Simulation summary

* BAlNP (R3m), +1% biaxial strain in the (0001) plane: SevenNet-l3i5 (machine-learned potential) energy relative to the unstrained cell 2.371 meV/atom, mean in-plane stress, positive in tension 3.259 GPa
* LaVSn₂O₇ (Cmme): PBE+U net magnetic moment 0.00 μB per atom
* cubic perovskite potassium magnesium fluoride: DFT (PBE) calculated smallest direct gap 7.294 eV
* sulfur (C2/m): DFT (PBE) volume 18.6 Å³ per atom [observed: S (Fddd): volume 25.76 Å³/atom (298 K, diffraction)]